Calculated properties

Task: estimate the DFT (PBEsol) result for BaO6Ru2Sr (#156).
Answer: mean atomic volume 13.9 Å³ per atom

Task: estimate the SevenNet-0 (machine-learned potential) result for CoNb2 (#164) (-3% biaxial strain in the (0001) plane).
Answer: mean atomic volume 15.5 Å³ per atom

Task: estimate the DFT-LDA result for SeSnZn (#156).
Answer: mean atomic volume 21.0 Å³ per atom

Task: estimate the PET-MAD-S 1.6 (machine-learned potential) result for CoNi2RuSi8 (#166) (at 12 GPa).
Answer: mean atomic volume 12.4 Å³ per atom

Task: estimate the DFT (PBEsol) result for MoNa3O4 (#121).
Answer: mean atomic volume 15.0 Å³ per atom

Task: estimate the DFT (r2SCAN) result for Zr2Al3 (Fdd2) (-3% biaxial strain in the (001) plane).
Answer: mean atomic volume 17.8 Å³ per atom

Task: estimate the DFT (r2SCAN) result for Cu2Mg3PtY3 (#189).
Answer: mean atomic volume 21.4 Å³ per atom

Q: What does DFT (PBEsol) give for Mo4Nb2W (#160)?
A: The mean atomic volume is 16.4 Å³ per atom.

Task: estimate the r2SCAN+D3(BJ) result for S2Sn (#14).
Answer: mean atomic volume 27.5 Å³ per atom

Q: What does SevenNet-l3i5 (machine-learned potential) give for LaPtGe2 (Cmcm)?
A: The mean atomic volume is 21.6 Å³ per atom.

Q: What does DFT (PBEsol) give for Sc2O3 (Pbca)?
A: The mean atomic volume is 11.3 Å³ per atom.
In experiments on Sc2O3 (Ia-3), the volume is 11.89 Å³/atom (296 K, diffraction).

Task: estimate the HSE06+D3(BJ) result for C2H6Br2SSe (#14) (at 1 GPa).
Answer: mean atomic volume 13.7 Å³ per atom
Experiment gives C2H6Br2SSe (P21/c) at ambient pressure a volume of 14.88 Å³/atom (100 K, diffraction).